DFT results

formula & space group & case & functional & mean atomic volume [Å³/atom] & experiment \\
\hline
Y4Si2N & I4/mmm & - & PBEsol & 22 & - \\
BaSrPt2Ge6 & Amm2 & - & rev-vdW-DF2 & 22 & - \\
Cu₁₀InSn & C2/m & (010) biaxial strain, ε = -2.4% & PET-MAD-S 1.6 (machine-learned potential) & 13 & - \\
ZrAgAl & P-6m2 & - & LAK & 19 & - \\
MnFeSi8 & Cmmm & - & PBEsol & 14 & - \\
ordered In₀.₂₅Al₀.₇₅N & P3m1 & external pressure of 16 GPa & r²SCAN & 11 & - \\
beta′-MoO₃ & - & (001) biaxial strain, ε = -1% & PBEsol & 13 & unstrained MoO3 (P21/c): volume 13.18 Å³/atom (diffraction) \\
Sn2V2CGe3 & Pmm2 & - & PBEsol & 21 & - \\
MoBr6 & P-31m & at 1.5 GPa & rVV10 & 27 & - \\
BaTiS₃ & C2/m & - & PET-OMAD-S (machine-learned potential) & 22 & BaTiS3 (P63/mmc): volume 22.92 Å³/atom (diffraction) \\
MgBeC₄ & Cmmm & - & PBEsol & 11 & - \\
CaBeZn2O4 & I-42m & - & PBEsol & 11 & - \\